formula & symmetry & case & measured & method & remark & cell volume per atom [Å3/atom] \\
\hline
AlN & - & - & volume 10.43 Å³/atom (diffraction) & r2SCAN & - & 10 \\
Ba$_{3}$O$_{9}$Sn$_{2}$Zr & P4/mmm & uniaxial [001] strain of +0.5% & - & PBEsol & - & 14 \\
F$_{4}$LiV & I4$_{1}$md & (100)-plane biaxial strain: +2.4% & - & SevenNet-l3i5 (machine-learned potential) & - & 12 \\
AsRbSeZn$_{2}$ & I$\bar{4}$m2 & - & - & BLYP & - & 32 \\
Cl$_{3}$K$_{2}$Na & I4/mmm & (001)-plane biaxial strain: -1% & - & vdW-DF-cx & - & 28 \\
Al$_{2}$NP & P$\bar{6}$m2 & - & - & PBE+D3(BJ) & - & 16 \\
Pt3NiSi4 & P21/m & - & - & PET-OMat-S (machine-learned potential) & - & 15 \\
GeMo$_{2}$Si$_{3}$ & Amm2 & uniaxial [100] strain of -0.8% & - & r2SCAN & - & 14 \\
AsGa$_{3}$N$_{2}$ & P3m1 & - & - & PBEsol & - & 15 \\
Cd$_{2}$S$_{3}$SeZn$_{2}$ & Pm & - & - & MACE-MPA-0 (machine-learned potential) & - & 24 \\
InScTe$_{3}$ & Cc & - & - & MACE-MPA-0 (machine-learned potential) & doubtful: it relaxed to a cell whose proportions differ from the given one's by over 8% & 38 \\
Hg2SeTe & P-4m2 & -1.5% uniaxial strain along [001] & - & Stillinger-Weber (force field) & - & 31 \\